PET-OMAD-S (machine-learned potential) predicts that orthorhombic ordered Ga0.8Al0.2As [Imm2] (remark: without LO-TO splitting) has a highest Γ-point phonon frequency of 350 cm^-1.
PET-MAD-S 1.6+D3(BJ) (machine-learned potential) predicts that WMoSe2Te2 [Pmn21] (remark: without LO-TO splitting) has a highest Γ-point phonon frequency of 290 cm^-1.
PET-OMat-S (machine-learned potential) gives Hg2ZnTe3 [Imm2] (remark: without LO-TO splitting) a highest Γ-point phonon frequency of 159 cm^-1.
PBE+U+D3(BJ) predicts that monoclinic InCuF4 [C2/m] (remark: doubtful; without LO-TO splitting) has a highest Γ-point phonon frequency of 435 cm^-1.
PBE+D3(BJ) gives Sn3ZnO4 [Pmm2] (remark: without LO-TO splitting) a highest Γ-point phonon frequency of 530 cm^-1.
PET-OMat-S (machine-learned potential) gives tetragonal Ru3Ta2Ti [P4/mmm] (remark: without LO-TO splitting) a highest Γ-point phonon frequency of 264 cm^-1.
DFT-LDA predicts that monoclinic SnZrS4 [P2/m] (remark: without LO-TO splitting) has a highest Γ-point phonon frequency of 331 cm^-1.
SevenNet-l3i5 (machine-learned potential) predicts that tetragonal NiCoFe2 [I4/mmm] (remark: without LO-TO splitting) has a highest Γ-point phonon frequency of 270 cm^-1.
PBE+D3(BJ) gives monoclinic Mo2W2S7Se [Pm] (remark: without LO-TO splitting) a highest Γ-point phonon frequency of 445 cm^-1.
GGA-PBE gives trigonal NiPdSeTe [P3m1] (remark: without LO-TO splitting) a highest Γ-point phonon frequency of 188 cm^-1.
MACE-MPA-0 (machine-learned potential) predicts that tetragonal Ta2HfC3 [I4/mmm] (remark: without LO-TO splitting) has a highest Γ-point phonon frequency of 640 cm^-1.
GGA-PBE gives β-tin(IV) nitride (remark: without LO-TO splitting) a highest Γ-point phonon frequency of 732 cm^-1.
MACE-MPA-0+D3(BJ) (machine-learned potential) gives trigonal GeSSe [P3m1] (remark: without LO-TO splitting) a highest Γ-point phonon frequency of 323 cm^-1.
MACE-MPA-0 (machine-learned potential) predicts that rhombohedral Ni2Fe3 [R-3m] (remark: without LO-TO splitting) has a highest Γ-point phonon frequency of 238 cm^-1.
SevenNet-l3i5+D3(BJ) (machine-learned potential) gives monoclinic PtSnS2Se2 [Pm] (remark: without LO-TO splitting) a highest Γ-point phonon frequency of 285 cm^-1.
PET-OMAD-S+D3(BJ) (machine-learned potential) gives trigonal CuNaCl2 [P3m1] (remark: without LO-TO splitting) a highest Γ-point phonon frequency of 261 cm^-1.
PET-MAD-S 1.6+D3(BJ) (machine-learned potential) gives In4GaAs5 [Imm2] (remark: without LO-TO splitting) a highest Γ-point phonon frequency of 245 cm^-1. In experiments on In0.8Ga0.2As (alloy, F-43m), the highest zone-centre phonon is 250 cm⁻¹ (far-infrared reflectivity).
GGA-PBE gives monoclinic ordered W0.5Mo0.5Si2 [C2/m] (remark: without LO-TO splitting) a highest Γ-point phonon frequency of 432 cm^-1.
PBE+D3(BJ) predicts that rhombohedral CdPbTe2 [R3m] (remark: without LO-TO splitting) has a highest Γ-point phonon frequency of 170 cm^-1.
MACE-MPA-0 (machine-learned potential) predicts that MnVO4 [Cmmm] (remark: without LO-TO splitting) has a highest Γ-point phonon frequency of 684 cm^-1.
PBE+D3(BJ) predicts that rhombohedral BiSbSeTe2 [R3m] (remark: without LO-TO splitting) has a highest Γ-point phonon frequency of 171 cm^-1.
MACE-MPA-0 (machine-learned potential) predicts that Ni2GeSi [P21] (remark: without LO-TO splitting) has a highest Γ-point phonon frequency of 339 cm^-1.
DFT-LDA predicts that monoclinic CuCoTi2 [P2_1/m] (remark: without LO-TO splitting) has a highest Γ-point phonon frequency of 319 cm^-1.
PET-OMAD-S (machine-learned potential) gives AlSnN2Br [I-4m2] (remark: without LO-TO splitting) a highest Γ-point phonon frequency of 827 cm^-1.
GGA-PBEsol predicts that hexagonal W2TiCN2 [P-6m2] (remark: without LO-TO splitting) has a highest Γ-point phonon frequency of 720 cm^-1.
MACE-MPA-0 (machine-learned potential) gives rhombohedral TiCeS2 [R-3m] (remark: without LO-TO splitting) a highest Γ-point phonon frequency of 300 cm^-1.
MACE-MPA-0 (machine-learned potential) predicts that orthorhombic molybdenum tetraboride [Immm] (remark: without LO-TO splitting) has a highest Γ-point phonon frequency of 829 cm^-1.
GGA-PBE gives Ti3NbN4 [P4/mmm] (remark: without LO-TO splitting) a highest Γ-point phonon frequency of 578 cm^-1.
MEAM (force field) predicts that CoCu2 [C2/m] (remark: without LO-TO splitting) has a highest Γ-point phonon frequency of 234 cm^-1.
SevenNet-0 (machine-learned potential) gives tetragonal Co4Fe [I4/mmm] (remark: without LO-TO splitting) a highest Γ-point phonon frequency of 313 cm^-1.
GGA-PBE gives rhombohedral ordered InP0.5Sb0.5 [R-3m] (remark: without LO-TO splitting) a highest Γ-point phonon frequency of 165 cm^-1.
PET-MAD-S 1.6 (machine-learned potential) gives trigonal Al3CuPt [P3m1] (remark: without LO-TO splitting) a highest Γ-point phonon frequency of 377 cm^-1.